Calculated properties

Within DFT (PBEsol), cubic rubidium selenide is found to have an effective mass of electrons of 0.31 m_e. Within r2SCAN meta-GGA, B2AsSb in R3m (+1.5% uniaxial strain along [0001]) is found to have an effective mass of electrons of 0.30 m_e. GeSiC2 in P-4m2, No. 115 (+1% uniaxial strain along [001]) was studied in GFN1-xTB (tight binding), where its effective mass of electrons equals 0.39 m_e. GaAlP2 in P-4m2, No. 115 was studied in vdW-DF-C09, where its effective mass of electrons equals 0.43 m_e. ceria (CeO2) in Fm-3m (+1.5% biaxial strain in the (001) plane) was studied in DFT (PBEsol) (remark: doubtful), where its effective mass of electrons equals 3.28 m_e. Li3Sb in Fm-3m was studied in revPBE+D3(BJ)+SOC, where its effective mass of electrons equals 0.37 m_e. Within PBEsol+D3, In2AlN3 in I-4m2, No. 119 is found to have an effective mass of electrons of 0.09 m_e. CdZnS2 in P-4m2, No. 115 was studied in RPBE, where its effective mass of electrons equals 0.15 m_e. Within DFT-LDA, vacancy-ordered double perovskite Cs2SnCl6 in Fm-3m (at 3 GPa) is found to have an effective mass of electrons of 0.37 m_e. chalcopyrite-type LiPN2 was studied in DFT (PBE), where its effective mass of electrons equals 0.45 m_e. magnesium aluminate spinel (-3% biaxial strain in the (001) plane) was studied in DFT (PBEsol), where its effective mass of electrons equals 0.38 m_e. Within DFT-LDA, antifluorite lithium telluride in Fm-3m, No. 225 (+2.4% uniaxial strain along [111], other dimensions held) is found to have an effective mass of electrons of 0.36 m_e. zinc blende gallium phosphide in F-43m, No. 216 was studied in DFT (PBE) (remark: doubtful), where its effective mass of electrons equals 0.10 m_e. When GaP (F-43m) is measured, the electron mass is 0.254 m_e. Within DFT (PBE), InAl2N3 in P3m1 is found to have an effective mass of electrons of 0.19 m_e. cubic calcium fluoride (+1% biaxial strain in the (111) plane) was studied in DFT-LDA, where its effective mass of electrons equals 0.55 m_e. zinc blende cadmium telluride in F-43m, No. 216 (at 1 GPa) was studied in DFT (PBEsol), where its effective mass of electrons equals 0.06 m_e. In experiments on CdTe (zincblende, F-43m) at ambient pressure, the electron mass is 0.11 m_e (300 K). GaBP2 in P3m1, No. 156 was studied in DFT (PBE), where its effective mass of electrons equals 0.32 m_e. Within DFT (PBEsol), YInN2 in P-4m2, No. 115 is found to have an effective mass of electrons of 0.21 m_e. Within DFT (PBE), Sr4SeO3 in Pm-3m, No. 221 is found to have an effective mass of electrons of 0.48 m_e. AlB2N2P in P3m1, No. 156 was studied in LAK, where its effective mass of electrons equals 0.42 m_e. Within DFT-LDA, InScN2 in P3m1, No. 156 is found to have an effective mass of electrons of 0.22 m_e. Ruddlesden-Popper barium orthostannate in I4/mmm, No. 139 (at 4.5 GPa) was studied in r2SCAN meta-GGA, where its effective mass of electrons equals 0.40 m_e. matlockite PbFCl was studied in DFT (PBEsol), where its effective mass of electrons equals 0.42 m_e. Within DFT (PBEsol), CuAu-I GaAlAs2 (+1.6% uniaxial strain along [001], other dimensions held) (remark: doubtful) is found to have an effective mass of electrons of 0.07 m_e. Within DFT (PBEsol), InAlSb2 in P-4m2, No. 115 is found to have an effective mass of electrons of 0.04 m_e. zinc-blende CdSe in F-43m (+1% biaxial strain in the (001) plane, other dimensions held) was studied in DFT (PBEsol), where its effective mass of electrons equals 0.05 m_e. Measurements on CdSe (F-43m) find an electron mass of 0.119 m_e (film, doped, 10.5 nm, 4.2 K, cyclotron resonance). Within WC, Ca2PCl in R-3m, No. 166 is found to have an effective mass of electrons of 0.46 m_e. Within DFT (PBEsol), rock-salt NaF in Fm-3m (at 1.5 GPa) is found to have an effective mass of electrons of 0.55 m_e. Within DFT (PBE), GaAlN2 in R-3m, No. 166 is found to have an effective mass of electrons of 0.32 m_e. Within AM05, zincite (zinc oxide) (-1% biaxial strain in the (0001) plane) is found to have an effective mass of electrons of 0.15 m_e. As measured, unstrained ZnO (wurtzite, P63mc) has an electron mass of 0.27 m_e. Within DFT-LDA, BaSrNBr in P2/m is found to have an effective mass of electrons of 0.53 m_e. Within LAK, ZnTe in F-43m (+1% biaxial strain in the (001) plane) is found to have an effective mass of electrons of 0.11 m_e. When unstrained ZnTe (F-43m) is measured, the electron mass is 0.124 m_e.